Simulation summary

At the SevenNet-l3i5 (machine-learned potential) level, RbTe (Pbam) shows a V/N of 41.8 Å3/atom. According to hybrid DFT (HSE06), CaCl2-type PtO2 (uniaxial strain ∥ [001]: -3%) has a V/N of 10.5 Å3/atom. At the DFT (r2SCAN) level, EuC2 (I4/mmm, no. 139) ((001) biaxial strain, ε = +2%) shows a V/N of 17.4 Å3/atom. Experimentally, unstrained EuC2 (C2/c) has a volume of 18.70 Å³/atom (298 K, diffraction). According to r2SCAN+rVV10, SnInBiSe (P3m1, no. 156) has a V/N of 33.2 Å3/atom. According to DFT-PBEsol, KRb2Ag3Sb2 (R-3m, no. 166) has a V/N of 31.9 Å3/atom. At the optPBE-vdW level, BaAuIn3 (I4mm, no. 107) ((110) biaxial strain, ε = -2%) shows a V/N of 28.5 Å3/atom. At the PET-OMat-S (machine-learned potential) level, Pb2Ge2STe3 (R3m) (+1.2% biaxial strain in the (0001) plane) shows a V/N of 30.3 Å3/atom. At the DFT-PBEsol level, CdHfO3 (Cmcm, no. 63) shows a V/N of 12.1 Å3/atom. According to DFT-PBEsol, ScTiPtGa (P4mm, no. 99) has a V/N of 16.3 Å3/atom. According to PET-MAD-S 1.6 (machine-learned potential), Li2BF5 (I41/amd, no. 141) has a V/N of 9.9 Å3/atom. According to Stillinger-Weber (force field), HgZnSeTe (R3m, no. 160) has a V/N of 27.7 Å3/atom. At the r2SCAN+rVV10 level, Y3AlN (Pm-3m, no. 221) ((111) biaxial strain, ε = +1.6%) shows a V/N of 22.1 Å3/atom. At the PET-OMat-S (machine-learned potential) level, Sr2NiO3 (Immm) shows a V/N of 14.7 Å3/atom. According to HSE12s, IrSi2 (Pnnm) has a V/N of 15.3 Å3/atom. According to mBEEF, Cs3TaTe2Po2 (Fmm2, no. 42) has a V/N of 52.7 Å3/atom. At the hybrid DFT (HSE06) level, Ba2HgSOBr2 (Cm) shows a V/N of 31.7 Å3/atom. At the PET-OMAD-S (machine-learned potential) level, MgIn2 (Cmmm, no. 65) shows a V/N of 23.8 Å3/atom. According to r2SCANh+SOC, HP-Bi2O3 (P31c, no. 159) ((10-10) biaxial strain, ε = -1.6%) has a V/N of 15.7 Å3/atom. When unstrained Bi2O3 (P-421c) is measured, the volume is 16.91 Å³/atom (diffraction). At the MS0 level, LuSb2O4Cl (P4/mmm, no. 123) ((100) biaxial strain, ε = +0.8%) shows a V/N of 15.4 Å3/atom. According to PBEsol+U, MgCd2O3 (P-3m1) has a V/N of 11.8 Å3/atom. According to optB88-vdW, GeBi4Te7 (P-3m1, no. 164) has a V/N of 35.2 Å3/atom. According to PET-OMat-S (machine-learned potential), TiCu2Al (Fm-3m) (-0.8% biaxial strain in the (001) plane) has a V/N of 13.6 Å3/atom. As measured, unstrained TiCu2Al (Fm-3m) has a volume of 13.66 Å³/atom (diffraction). At the DFT-PBEsol level, Y4ZrTiZn6 (C2/m) shows a V/N of 20.0 Å3/atom. According to hybrid DFT (HSE06), Cd2Zn3S2Se3 (R3m, no. 160) ((11-20) biaxial strain, ε = -2%) has a V/N of 23.5 Å3/atom.